Calculated properties

When ScIn2GaN4 (#156) (biaxially strained by +1.2% in the (0001) plane) is calculated with GLLB-SC, the theoretical min. direct gap is 1.675 eV.
When a two-dimensional (2D) nanosheet of WTe2 is calculated with DFT-PBEsol, the electron affinity (EA) is 3.55 eV.
We ran DFT (r2SCAN) on PtPb4 (#68) and found that its density ρ is 12.21 g/cm³, its mean distance to the closest neighbouring atom is 2.896 Å, its cell parameter a is 6.755 Å, its cell parameter along the b axis is 12.25 Å, its cell parameter along the c axis is 6.734 Å and its average distance from the Pb site to its 4 nearest neighbors is 3.102 Å.
When HfSnS4 (#164) is calculated with PBE+D3(BJ), the lowest optical-branch frequency at the BZ center (negative for an imaginary mode) is 24.19 cm-1.
In experiments on unstrained Ge (Fd-3m), the volume is 22.63 Å³/atom (298 K, diffraction). When lonsdaleite Ge (biaxially strained by +2.4% in the (10-10) plane) is calculated with Tersoff (force field), the mean atomic volume is 23.5 Å³/atom.
We ran DFT-PBEsol on Y2ScAlO6 (#123) (remark: doubtful) and found that its hole eff. mass (directional harmonic avg.) is 0.706 m_0.
As measured, Sn (diamond cubic (alpha-Sn), Fd-3m) has a highest zone-centre phonon of 198 cm⁻¹ (film, 300 K, Raman spectroscopy). When alpha-Sn is calculated with DFT (LDA) (remark: without LO-TO splitting), the ω_max(Γ) is 193 cm-1.
Experiment gives LiNbO3 (R3c) at ambient pressure a smallest direct gap of 4.0 eV (single crystal, 298 K, direct transition). We ran HSE06@PBE on paraelectric LiNbO3 (at 16 GPa) and found that its theoretical min. direct gap is 4.797 eV.